Calculated properties

InAl$_{3}$As$_{2}$Sb$_{2}$ [R3m, no. 160] was studied in DFT-LDA, where its calculated smallest direct gap equals 0.484 eV.
Within r²SCAN, MgCuGaSe$_{3}$ [Cm, no. 8] is found to have a calculated smallest direct gap of 0.589 eV.
InAl$_{4}$P$_{3}$As$_{2}$ [Imm2, no. 44] (under biaxial strain of -3.6% in the (001) plane) was studied in r²SCAN, where its calculated smallest direct gap equals 1.985 eV.
Within SCAN, RhBiS [P2$_{1}$3, no. 198] is found to have a calculated smallest direct gap of 1.029 eV.
Within HSE, Ba$_{2}$Cu$_{3}$AgO$_{4}$ [C2/m, no. 12] (uniaxial [010] strain of -1%) is found to have a calculated smallest direct gap of 2.924 eV.
Ba$_{2}$AuSb [Fm$\bar{3}$m, no. 225] (ε$_{biax}$ = +4.5% in the (001) plane, all other strains zero) was studied in DFT-LDA, where its calculated smallest direct gap equals 0.820 eV.
Within DFT-LDA, K$_{3}$HCl$_{2}$ [P$\bar{3}$m1, no. 164] (uniaxial [11$\bar{2}$0] strain of +1.5%) is found to have a calculated smallest direct gap of 3.818 eV.
In$_{2}$GaAlSb$_{4}$ [P$\bar{4}$m2, no. 115] was studied in r²SCAN0, where its calculated smallest direct gap equals 1.620 eV.
Within r²SCAN, Cu4Zn2Sn2Se7S [P1] (at 1.5 GPa) (remark: doubtful: the gap is so narrow that the bands may be crossed or inverted) is found to have a calculated smallest direct gap of 0.077 eV.
MgGeAs$_{2}$ (magnesium germanium arsenide) [I$\bar{4}$2d, no. 122] was studied in HISS, where its calculated smallest direct gap equals 2.003 eV.
Experimentally, unstrained CaAl2S4 (Fddd) has a band gap of 4.83 eV (single crystal, 13 K, optical absorption). CaAl$_{2}$S$_{4}$ (calcium thioaluminate) [I422, no. 97] (fixed SrAl$_{2}$S$_{4}$ cell) was studied in HSE, where its calculated smallest direct gap equals 4.785 eV.
Within B3LYP, PbZnO$_{2}$ [Pnma, no. 62] (at a pressure of 8 GPa) is found to have a calculated smallest direct gap of 3.302 eV.